Calculated properties

[GGA-PBE] cotunnite-type CaH2, -2.4% biaxial strain in (010), no Poisson relaxation: theoretical band gap E_g = 2.96 eV
[DFT-LDA] HfZr (P-6m2): electronic DOS in a window of about ±0.2 eV centered on the Fermi energy = 0.948 states/eV per atom, Fermi-surface average of v_F = 3.040 10⁵ m/s
[MACE-MPA-0 (machine-learned potential)] In6PAs2Sb3 (Cm), biaxially strained by -0.5% in the (100) plane: E_strained − E_unstrained = 0.312 meV atom⁻¹, ⟨σ_∥⟩ (tension positive) = -0.385 GPa
[HSE06@PBE] LuAlO3 (R3c), +1.6% biaxial strain in the (0001) plane, other dimensions held: theoretical minimum direct band gap = 6.665 eV
[r²SCAN] B2 AuMg (Pm-3m): elastic constant C44 = 56.81 GPa
[GW (G₀W₀@PBEsol)] ZnMg2O3 (P-3m1), biaxially strained by +2% in the (0001) plane: theoretical band gap E_g = 4.97 eV
[DFT-LDA] CdNi3O4 (Pm-3m), +0.5% uniaxial strain along [111] (remark: doubtful): largest local magnetic moment (spin contribution) = 0.000 μB
[GGA-PBE] Nb2YLaO8 (C2): lowest ω_opt(Γ) (< 0 if imaginary) = 96.59 cm⁻¹
[GGA-PBE] chalcopyrite ZnSiAs2 (I-42d): m_e* = 0.06 m₀
[MACE-MPA-0 (machine-learned potential)] PtPdS2 (P-3m1): ΔE_f = -0.08 eV atom⁻¹
[r²SCAN] ordered GaP0.375As0.625 (P2), uniaxial strain ε = -2.25% along [100]: a = 7.721 Å, b-axis lattice constant = 5.634 Å, unit-cell edge length c = 8.788 Å, theoretical density = 4.955 g/cc, avg. NN distance r_NN = 2.382 Å, shortest bond length from P to its first coordination sphere = 2.352 Å
[HSE06@PBE] PbCsI2Br perovskite (P4/mmm): theoretical band gap E_g = 1.78 eV
[GGA-PBE] MnSe (I-4m2): largest local magnetic moment (spin contribution) = 4.018 μB
[GGA-PBEsol] FeGe2 (Fmmm), -2% biaxial strain in the (110) plane (remark: doubtful: the run may have ended in a false, metastable or unconverged electronic or spin state): electronic DOS in a window of about ±0.4 eV centered on the Fermi energy = 0.445 states/eV per atom, largest local magnetic moment (spin contribution) = 1.222 μB [measured: unstrained FeGe2 (tetragonal Al2Cu type, I4/mcm): ordered moment 1.2 μB (for Fe)]
[GGA-PBEsol] 2H-Si: theoretical minimum direct band gap = 0.962 eV [measured: Si (Fd-3m): smallest direct gap 3.4 eV (300 K)]
[GGA-PBEsol] InAlP2 (P-4m2), +2% biaxial strain in the (001) plane, other dimensions held (remark: without LO-TO splitting): highest Γ-point phonon frequency = 402 cm⁻¹
[RPBE] Cr2O3 (R-3c), [11-20]–[1-100] shear strain: +3.6%: largest local magnetic moment (spin contribution) = 2.449 μB [measured: unstrained Cr2O3 (R-3c): ordered moment 2.76 μB (for Cr, extrapolated to 0 K)]
[GGA-PBE] Pb2BaAs2O8 (P1), biaxially strained by +1% in the (010) plane: cell volume per atom = 16.6 Å³/atom
[TASK] ordered ZnSe0.5Te0.5 (P3m1): theoretical band gap E_g = 1.88 eV [measured: ZnSe0.5Te0.5 (alloy, F-43m): band gap 2.3 eV]
[WC] HgSO4 (F-43m) (remark: without LO-TO splitting): highest Γ-point phonon frequency = 1087 cm⁻¹
[RPBE] VAlCu4O8 (P2/m): ΔE_f = -1.19 eV atom⁻¹
[GGA-PBEsol] ordered In0.5Al0.5P0.5As0.5 (R3m): a = 4.075 Å, unit-cell edge length c = 20.10 Å, theoretical density = 4.270 g/cc, avg. NN distance r_NN = 2.472 Å, shortest bond length from In to its first coordination sphere = 2.550 Å, longest In–X distance (X = first-shell neighbor) = 2.567 Å
[GGA-PBEsol] ordered InAl0.5Ga0.5O3 (R3), biaxially strained by +1% in the (0001) plane: E_strained − E_unstrained = 2.569 meV atom⁻¹, ⟨σ_∥⟩ (tension positive) = 4.119 GPa
[SCAN] WTe2, 2D sheet, uniaxial Δa/a_0 = +3% at fixed transverse dimensions, with a the shortest lattice vector: directionally averaged hole effective mass (harmonic mean) = 0.345 m₀, E_strained − E_unstrained = 8.268 meV atom⁻¹, in-plane uniaxial stress (+ tensile, − compressive) = 2.557 N/m